Calculated properties

Calculations on MgZn2Se2Te [Imm2] with hybrid DFT (HSE06) yield a V/N of 26 A^3/atom.
Calculations on WTa₅ [Cmmm] with DFT-PBEsol yield a V/N of 17 A^3/atom.
With MACE-MPA-0+D3(BJ) (machine-learned potential), we obtain for HgCs₂Te₂ [Ibam] a V/N of 45 A^3/atom.
Measurements on HgO (Imm2) find a volume of 16.13 Å³/atom (diffraction). Calculations on HgO [C2] with r2SCAN+D3(BJ) yield a V/N of 16 A^3/atom.
Calculations on brownmillerite-type Al₂Ca₂O₅ with DFT-PBEsol yield a V/N of 11 A^3/atom.
With DFT-PBEsol, we obtain for Al2SiTe [I-42d] a V/N of 26 A^3/atom.
Calculations on ZnCdCaNAs [P2₁/m] with DFT-PBEsol (remark: doubtful: the cells may differ in a second way, such as a distortion that only some of them made, so their differences needn't come from the stated change) yield a V/N of 17 A^3/atom.
With DFT (r2SCAN), we obtain for Mg₄Ca₃ [P6₃/m] a V/N of 31 A^3/atom.